Computed values

| formula | symmetry | experiment | theory | result |
|---|---|---|---|---|
| cubic RbK₂P | Fm-3m | - | LDA | volume 29.0 Å^3/atom |
| Heusler TiCo$_{2}$Al | - | ordered moment 0.35 μB (for Co) | WC | density of states within about 0.2 eV of the Fermi energy 0.483 states/eV per atom; avg. Fermi velocity v$_{F}$ 2.874 10⁵ m/s; spin polarization ratio near the Fermi energy 61.25 %; largest single-site spin moment (m$_{max}$) 0.562 Bohr magnetons |